FeNi (#221) / PBE / formation energy: 0.1 eV per atom
ordered Na0.5Li0.5MgPdH3 (#164) / PET-OMat-S (machine-learned potential) / formation energy: -0.2 eV per atom
AlN8Y7 (#8) / MACE-MPA-0+D3(BJ) (machine-learned potential) / formation energy: -1.6 eV per atom
ordered Sr1.5Ca0.5CoO3 (#8) / PBE+U / formation energy: -2.5 eV per atom
MgSeSnTe (#156) / PET-MAD-S 1.6 (machine-learned potential) / formation energy: -0.6 eV per atom
Al3CoNi2 (#11) / PET-OMat-S (machine-learned potential) / formation energy: -0.6 eV per atom
YTaO4 (P21/c) / MS2 (remark: doubtful: it includes the strain energy of another functional's geometry) / formation energy: -3.4 eV per atom [lab value: YTaO4 (M' monoclinic, P2/c): formation enthalpy -2067 kJ/mol, or -3.571 eV/atom (powder, 298 K, oxide melt solution calorimetry with literature oxide enthalpies)]
Br2Cl2MgMn (#12) / LDA / formation energy: -1.7 eV per atom
ordered Cd0.5Hg0.5Br2 (#115) / PBE+D3(BJ) / formation energy: -0.8 eV per atom
ordered Ge0.5Si0.5O2 (#187) / PBEsol+D3(BJ) (remark: doubtful: it includes the strain energy of another functional's geometry) / formation energy: -2.1 eV per atom
PtGeAs (F-43m) / LDA / formation energy: -0.3 eV per atom
AsNiS3 (#12) / LDA (remark: doubtful: it includes the strain energy of another functional's geometry) / formation energy: -0.2 eV per atom
C5Ti8 (#166) / PET-MAD-S 1.6 (machine-learned potential) / formation energy: -0.9 eV per atom
TaW2MoS8 (Pmm2) / LAK (remark: doubtful: it includes the strain energy of another functional's geometry) / formation energy: -0.9 eV per atom
ordered CdS0.25Se0.25Te0.5 (#10) / PW91 / formation energy: -0.4 eV per atom
AlO4Ta (#36) / MACE-MPA-0 (machine-learned potential) / formation energy: -2.9 eV per atom